Computed values

| Crystal | Space group | System | Theory | Cell volume per atom [Å³ per atom] | expt. |
|---|---|---|---|---|---|
| Cd2SeTe | C222 | P-4m2 order | PBEsol | 31.1 | - |
| Ag2 Pd1 Sn1 | No. 6 | -2% isotropic strain within the (001) plane | SevenNet-l3i5 (machine-learned potential) | 18.1 | - |
| Ge1 Si5 | No. 156 | +2.25% isotropic strain within the (0001) plane | Tersoff (force field) | 21.1 | - |
| Cu1 In2 | No. 164 | at a pressure of 1 GPa | RPBE | 21.7 | - |
| As5 Ga2 In4 P1 | No. 5 | +1.5% isotropic strain within the (001) plane | SevenNet-0 (machine-learned potential) | 27.3 | - |
| Mo1 N2 Nb1 | No. 156 | at a pressure of 12 GPa | PET-MAD-S 1.6 (machine-learned potential) | 11.9 | - |
| TiNiSi4 | Amm2 | at 4 GPa | MACE-MPA-0 (machine-learned potential) | 12.7 | - |
| Ge1 Hf1 O8 Sn1 Zr1 | No. 6 | uniaxial strain ∥ [001]: -1.5% | PET-OMat-S (machine-learned potential) | 12.0 | - |
| In2PSb | P3m1 | - | PET-OMAD-S (machine-learned potential) | 29.7 | - |
| hcp aluminium | - | - | PBE | 16.6 | Al (Fm-3m): volume = 16.41 Å³/atom (diffraction) |
| calcium digermanide | No. 164 | - | PET-OMat-S (machine-learned potential) | 23.7 | - |
| Li2 Nb1 Se2 | No. 115 | P-4m2 configuration, 100% heteroatomic pairs | r2SCAN | 21.2 | - |